Simulation summary

PBE+D3 predicts that a sheet of InSe (remark: doubtful: it includes the strain energy of another functional's geometry) has an E_form of -0.48 eV atom⁻¹. PET-OMat-S (machine-learned potential) gives Ca₂N in R-3m a volume per atom of 23.8 Å³ per atom. When it is measured, the volume is 24.02 Å³/atom (298 K, diffraction). EAM (force field) gives CoCu in P4/nmm (periodic 2/2 multilayer) a volume per atom of 11.5 Å³ per atom. PBE gives Fe₂Co₃Ni₃ in P-4m2 a unit-cell edge length a of 3.562 angstrom, a cell length c of 6.972 angstrom, a mass per unit volume of 8.720 g/cc, an average distance from each atom to its closest neighbor of 2.484 angstrom and a mean interatomic distance between iron and its 12 nearest neighbouring atoms of 2.501 angstrom. PBE+D3(BJ) gives Mg₄S₂TeSe in R3m (periodic 1/1 multilayer) (remark: doubtful: it includes the strain energy of another functional's geometry) an E_form of -1.22 eV atom⁻¹. PBEsol predicts that MnFe6Co in Amm2 has a unit-cell edge length a of 3.943 angstrom, a cell parameter along the b axis of 7.893 angstrom, a cell length c of 5.568 angstrom, a mass per unit volume of 8.604 g/cc, an average distance from each atom to its closest neighbor of 2.409 angstrom and a mean interatomic distance between iron and its 8 nearest neighbouring atoms of 2.414 angstrom. PBEsol gives RbNaH₂O₂ in Pm a volume per atom of 15.7 Å³ per atom. PET-OMat-S (machine-learned potential) gives MnFeCo in I4mm an E_form of 0.03 eV atom⁻¹. r2SCAN predicts that NbWCN in Pmm2 has an E_form of -0.76 eV atom⁻¹. WC predicts that CaMgAsI in Pmm2 has a calculated E_gap of 1.01 eV. revPBE gives Si₃GeSn₂ in Cm a N(E) within ~0.4 eV of E_F of 0.114 states/eV per atom. GFN1-xTB (tight binding) predicts that NbMoSe₂S₂ in P-6m2 (periodic 4/4 multilayer) (remark: doubtful: it relaxed to a cell whose proportions differ from the given one's by over 8%) has a N(E) within ~0.4 eV of E_F of 0.515 states/eV per atom.